Calculated properties

Compound  Symmetry  Case  experiment  Theory  Remark  Result
In$_{4}$S$_{3}$Te$_{3}$  C2/m, monoclinic  -  -  PBE+D3(BJ)  -  mean atomic volume 26.2 Å^3/atom
Cd$_{4}$HgZnS$_{6}$  Cm, monoclinic  -  -  HSE06@PBE  -  calculated E$_{g}$^dir 1.672 eV
Y$_{3}$ReB$_{7}$  Cmcm, orthorhombic  -0.8% equibiaxial strain in (001)  -  DFT (PBEsol)  -  strain energy E$_{s}$ 1.968 meV/atom; ⟨σ$_{∥}$⟩ (tension positive) -3.225 GPa
ilmenite silver antimonate  -  -  a = 5.323, c = 16.698 Å (ilmenite, powder)  DFT (PBE)  -  theoretical density 6.380 g/cc; mean NN distance 2.100 Å; unit-cell edge length a 5.423 Å; lattice constant c 17.02 Å; average distance from the Ag site to its 3 nearest neighbors 2.405 Å
Pb$_{2}$NbZrO$_{6}$  P4/mmm, tetragonal  -4.5% equibiaxial strain in (001)  -  DFT (PBE)  -  unit-cell edge length a 3.950 Å; lattice constant c 8.572 Å; theoretical density 8.624 g/cc; mean NN distance 2.162 Å; shortest O–neighbor distance in the first coordination shell 1.975 Å; maximum distance from O to its first-shell neighbors 2.193 Å
MgZnO$_{2}$  R3m, rhombohedral  -4.5% biaxial strain in (0001), no Poisson relaxation  Mg0.5Zn0.5O (alloy): band gap 4.5 eV (film, metastable solid solution)  r2SCAN meta-GGA  -  calculated energy gap 2.33 eV
bcc iron  -  -  volume 11.78 Å³/atom (298 K, diffraction)  DFT (PBEsol)  -  mean atomic volume 10.8 Å^3/atom
K$_{2}$MnPI  Ima2, orthorhombic  +3% equibiaxial strain in (100)  -  DFT (PBE)  not the ground state  maximum distance from P to its first-shell neighbors 2.372 Å; strain component in the direction normal to (100) -1.771 %
CsKH6HfO6  R3  -  -  DFT (PBE)  doubtful: it relaxed to a cell whose proportions differ from the given one's by over 8%  calculated energy gap 4.67 eV
TiMoSi$_{4}$  F222, orthorhombic  -  -  WC  -  electronic density of states near the Fermi level (within about 0.2 eV) 0.363 states/eV per atom
TmCd  Pm-3m, cubic  -  -  PW91  -  magnetic moment per atom 0.64 μ_B/atom
In$_{2}$GaTe$_{2}$S$_{2}$  Pm, monoclinic  +2% [100] uniaxial strain  -  PBE+D3(BJ)  -  mean atomic volume 28.5 Å^3/atom
zinc-blende cadmium selenide  F-43m, cubic  -  band gap 1.7 eV (zincblende, 300 K)  PBE+D3  -  calculated E$_{g}$^dir 0.558 eV
Pb$_{6}$S$_{3}$SeTe$_{2}$  C2/m, monoclinic  -1.6% [100] uniaxial strain  -  DFT (PBE)  -  unit-cell edge length a 14.37 Å; b-axis length 4.431 Å; lattice constant c 12.46 Å; theoretical density 7.709 g/cc; mean NN distance 3.045 Å; shortest Te–neighbor distance in the first coordination shell 3.215 Å
Cr$_{3}$Ge  Pm-3n, cubic  lattice fixed to that of Cr$_{3}$Si  -  DFT (PBEsol)  -  electronic density of states near the Fermi level (within about 0.2 eV) 0.704 states/eV per atom; maximum local spin moment 0.000 μB
MgCdZn2O4  Amm2  +0.75% uniaxial strain along [010]  -  DFT (PBE)  -  maximum distance from Cd to its first-shell neighbors 2.254 Å; ⟨ε$_{⊥}$⟩ -0.215 %